{"compound": "copper niobium oxide (CuNbO3)", "space_group": "P21/c, No. 14", "measured": "CuNbO3 (C2/m): volume = 13.54 Å³/atom (diffraction)", "method": "SevenNet-0 (machine-learned potential)", "mean atomic volume [Å³/atom]": 11.5}
{"compound": "intermetallic Hf2PdNi3Al2", "space_group": "P3m1, No. 156", "system": "(11-20) facet, 4.1 Å film", "method": "r2SCAN+rVV10", "workfunction [eV]": 4.46}
{"compound": "calcium thallium iodide (CaTlI3)", "space_group": "P21/m, No. 11", "system": "free-standing 2D crystal, 2 layers", "method": "HSE06", "conduction band minimum below the vacuum level [eV]": 2.39}
{"compound": "Cu3AgZn2Si2S8", "space_group": "P1", "method": "PET-OMat-S+D3(BJ) (machine-learned potential)", "transverse acoustic velocity v_T in polycrystalline form [km s⁻¹]": 2.628, "θ_D from the mean sound velocity [K]": 333.6}
{"compound": "Zr2TiN2", "space_group": "C2/m", "system": "(100) surface, 9.2 Å film", "method": "PBEsol", "N(E) within ~0.2 eV of E_F [states/eV per atom]": 0.802}
{"compound": "α-ZrBaP2O8", "space_group": "C2/m, No. 12", "system": "Cl(O) (site 2 of 3), 1 in 32", "method": "r2SCAN+rVV10", "net spin magnetic moment per cell [Bohr magnetons]": 1, "maximum local spin moment [Bohr magnetons]": 0.232}
{"compound": "yttrium silver selenide (YAgSe2)", "space_group": "P-421m, No. 113", "system": "(001) facet, 8.6 Å film", "method": "r2SCAN", "surface energy γ [J/m^2]": 0.48}
{"compound": "intermetallic NbWMo", "space_group": "C2/m, No. 12", "system": "(110) facet, 7.8 Å film", "method": "WC", "workfunction [eV]": 4.06}
{"compound": "Cu3Si (tricopper silicide)", "system": "film, in (0001) orientation,, about 8 Å thick, with Pd for the outermost Cu", "method": "HSE06", "theoretical band-gap energy [eV]": 0.00}
{"compound": "InAlScYN4", "space_group": "P2/m, No. 10", "method": "r2SCAN", "hole effective mass m_h* harmonically averaged over directions [m_e]": 0.837, "Γ-point frequency of the computational cell's topmost phonon branch [cm⁻¹]": 641.2, "mixing enthalpy with respect to P2/m YSc2InN4 and P2/m YAl2InN4 [meV per atom]": 15.60}
{"compound": "intermetallic RhCoZnSn", "space_group": "F-43m, No. 216", "system": "Mn(Co), 12.5% Mn", "method": "PBEsol+DMFT", "max. long-lived d moment (PM state) [Bohr magnetons]": 2.797, "largest instantaneous d-shell moment m_inst [Bohr magnetons]": 3.103}
{"compound": "strontium titanium fluoride (SrTiF5)", "space_group": "C2/c, No. 15", "method": "r2SCAN", "lattice parameter a [angstrom]": 6.800, "b-axis length [angstrom]": 7.229, "lattice parameter c [angstrom]": 7.584}
{"compound": "Sn3TeO4Br2", "space_group": "Amm2, No. 38", "method": "HSE06", "formation enthalpy [eV per atom]": -1.02}
{"compound": "CuAlTe2 (copper aluminium ditelluride)", "space_group": "I-42d, No. 122", "system": "Ge(Te), 25% Ge", "measured": "undoped CuAlTe2 (I-42d): band gap = 2.18 eV (single crystal, 80 K, absorption edge from transmission and reflection)", "method": "CAM-B3LYP", "theoretical largest spacing between adjacent energy levels near the Fermi level [eV]": 3.946, "theoretical electronic gap between occupied and empty levels [eV]": 3.946}
{"compound": "lanthanum copper silicide (La2Cu3Si)", "space_group": "P63/mmc, No. 194", "system": "(10-10) facet, 4.8 Å film", "method": "HSE06", "remark": "doubtful: it includes the strain energy of another functional's geometry", "surface energy γ [J/m^2]": 0.98}
{"compound": "ordered RbCl0.8I0.2", "space_group": "C2/m, No. 12", "system": "(100) facet, 13.6 Å film", "method": "PBEsol", "conduction band minimum below the vacuum level [eV]": 1.11}
{"compound": "Sc4FeRh3", "space_group": "I4/mmm", "method": "r2SCAN+rVV10", "N(E) within ~0.4 eV of E_F [states/eV per atom]": 0.393}
{"compound": "Ba2AuInO4", "space_group": "P4/mmm", "method": "MN15-L", "theoretical largest spacing between adjacent energy levels near the Fermi level [eV]": 1.741, "theoretical electronic gap between occupied and empty levels [eV]": 1.741}
{"compound": "potassium ruthenium oxide (KRuO3)", "space_group": "P21/c, No. 14", "method": "r2SCAN+D3(BJ)-ATM", "remark": "doubtful", "electron effective mass [m_e]": 4.60}
{"compound": "intermetallic Pd2CuIn3", "space_group": "P4/mmm, No. 123", "method": "r2SCAN", "N(E) within ~0.4 eV of E_F [states/eV per atom]": 0.283}
{"compound": "Ti2HfSiO8", "space_group": "Cmm2, No. 35", "system": "vanadium incorporated on the titanium sublattice (site 2 of 2), 1 in 4", "method": "r2SCAN", "ΔE_sub [eV]": 2.21}
{"compound": "Fe2Al3Si", "space_group": "Fd-3m", "system": "Tl substituting for Al, 1 in 12", "method": "HISS", "N(E) within ~0.4 eV of E_F [states/eV per atom]": 0.258}
{"compound": "CdZnCu4Si2S4Se4", "space_group": "P1, No. 1", "method": "SCAN+rVV10", "remark": "doubtful: it includes the strain energy of another functional's geometry", "formation enthalpy [eV per atom]": -0.55}
{"compound": "intermetallic Hf3Pd2CuZn3", "space_group": "P-62m, No. 189", "system": "In(Zn), 16.7% In", "method": "PBEsol", "N(E) within ~0.4 eV of E_F [states/eV per atom]": 0.566}